Q: What does r2SCAN+U give for monoclinic gadolinium molybdate?
A: The density is 5.63 g/cm³ and the energy above competing phases is -20 meV/atom.
In the lab, Gd2Mo3O12 (phase not stated) shows a density of 4.6 g/cm³.

Task: estimate the r²SCAN result for ZnRu<sub>2</sub>W (Fm-3m).
Answer: bulk modulus 282 GPa

Task: estimate the HSE result for Cr<sub>3</sub>Zn<sub>3</sub>O<sub>8</sub> (R-3m).
Answer: formation energy -1.91 eV per atom

Task: estimate the r²SCAN result for enargite-type copper selenophosphate.
Answer: energy given off on taking up O2 5.59 eV per molecule and mass that the first step takes up as O2 7.4 %

Q: What does r2SCAN+rVV10 give for RbBS<sub>2</sub> (R-3c)?
A: The volume is 26.5 Å³ per atom.
In the lab, it shows a volume of 26.48 Å³/atom (diffraction).

Q: What does r²SCAN give for rutile chromium dioxide?
A: The volume is 9.4 Å³ per atom.
In experiments on it, the volume is 9.50 Å³/atom (diffraction).

Q: What does r²SCAN give for Pt<sub>5</sub>Rh (C2/m)?
A: The bulk modulus is 256 GPa.

Q: What does r²SCAN give for molybdenum iron boride (P4/mbm)?
A: The formation energy is -0.45 eV per atom.

Q: What does PBEsol+DMFT at 600 K with a fixed double counting give for MoMn2B4 (Immm)?
A: The magnetic ions' share of the states at the poorer edge of the gap by DMFT, taken as 0 if there is no gap or a wide band sets it is 0.00 % and the mean lasting moment of the Mn atoms by DMFT is 1.53 μB.

Task: estimate the r2SCAN+U result for CrAuO<sub>4</sub> (P-1).
Answer: formation energy -1.00 eV per atom

Task: estimate the HSE result for Ti<sub>2</sub>MnZnO<sub>6</sub> (R3).
Answer: formation energy -2.64 eV per atom

Task: estimate the r²SCAN result for BaAl2H8 (P4/mnc).
Answer: bulk modulus 35 GPa